Simulation summary

1. 4H-NbSe2 (P-6m2), Te substituting for Se (site 1 of 4), 4.17% Te: r2SCAN+D3(BJ) a-axis lattice constant 3.468 Å, lattice parameter c 25.34 Å, ⟨d⟩ from the doped site to its 3 NNs 2.789 Å, change in average atomic volume 0.964 %
2. IrCo5 (Cm): GGA-PBEsol a-axis lattice constant 9.164 Å, b 2.543 Å, lattice parameter c 5.927 Å, mass density 12.11 g/cc, average distance from each atom to its closest neighbor 2.447 Å, β angle of the conventional unit cell 104.8 deg
3. La2Cu2Ga (C2/m), Zn-on-Cu substitution, substituted fraction x = 1/14: r²SCAN a-axis lattice constant 7.009 Å, b 9.259 Å, lattice parameter c 4.329 Å, ⟨d⟩ from the doped site to its 10 NNs 2.979 Å, change in average atomic volume 0.681 %
4. rutile ruthenium dioxide, Rh-on-Ru substitution, substituted fraction x = 1/8: GGA-PBEsol a-axis lattice constant 4.468 Å, lattice parameter c 3.090 Å, ⟨d⟩ from the doped site to its 6 NNs 1.990 Å, change in average atomic volume 0.010 %
5. Ti2WMoTe8 (Pmm2): rVV10 a-axis lattice constant 3.666 Å, b 13.88 Å, lattice parameter c 6.446 Å
6. Sc4PS4 (I4/m): r²SCAN a-axis lattice constant 8.273 Å, lattice parameter c 5.224 Å, mass density 3.149 g/cc, average distance from each atom to its closest neighbor 2.555 Å, minimum distance between any two atoms 2.534 Å
7. MgSb2F8 (C2/m): HSE06+D3 a-axis lattice constant 9.304 Å, b 6.925 Å, lattice parameter c 5.161 Å, mass density 4.401 g/cc, average distance from each atom to its closest neighbor 1.996 Å, β angle of the conventional unit cell 107.7 deg
8. Na2NiO2 (Cmc21), Ga-on-Ni substitution, substituted fraction x = 1/6: r²SCAN a-axis lattice constant 2.850 Å, b 10.13 Å, lattice parameter c 8.262 Å, ⟨d⟩ from the doped site to its 4 NNs 1.886 Å, change in average atomic volume 2.556 %
9. SrLaAgSTe2 (Cmcm), Sb-on-Te substitution, substituted fraction x = 1/12: r²SCAN a-axis lattice constant 4.460 Å, b 14.60 Å, lattice parameter c 10.98 Å, mean separation between the doped site and its nearest neighbour (NN) 2.769 Å, change in average atomic volume -0.318 %
10. FeSi4As4 (P1): HSE a-axis lattice constant 5.056 Å, b 5.761 Å, lattice parameter c 6.285 Å, mass density 4.856 g/cc, average distance from each atom to its closest neighbor 2.302 Å, As–neighbour distance averaged over the 4 closest atoms 2.399 Å
11. MgCeNi4 (F-43m), Li substituting for Mg, 1 in 8: GGA-PBEsol a-axis lattice constant 6.917 Å, ⟨d⟩ from the doped site to its 16 NNs 2.882 Å, change in average atomic volume -0.404 %
12. Sc5Si3 (P63/mcm): r²SCAN a-axis lattice constant 7.896 Å, lattice parameter c 5.841 Å [observed: a = 7.861, c = 5.812 Å (cell quoted from ICSD entry 23932)]
13. CsVMo2O8, (10-10) film, about 15 Å thick: GGA-PBEsol a-axis lattice constant 5.668 Å, b 7.965 Å, average distance from each atom to its closest neighbor 1.849 Å, geometric thickness (center to center of the outermost atoms) 12.76 Å
14. Ir2Cu3 (R-3m): r²SCAN a-axis lattice constant 2.664 Å, lattice parameter c 31.37 Å, mass density 14.85 g/cc, average distance from each atom to its closest neighbor 2.561 Å, minimum distance between any two atoms 2.509 Å
15. Ag2CO3 (P21/m), Lu substituting for Ag, 1 in 12: r²SCAN a-axis lattice constant 3.194 Å, b 9.760 Å, lattice parameter c 5.132 Å, ⟨d⟩ from the doped site to its 3 NNs 2.133 Å, change in average atomic volume 5.585 %
16. Ca3Ir2Ge4 (C2/m): GGA-PBEsol a-axis lattice constant 10.88 Å, b 4.299 Å, lattice parameter c 8.127 Å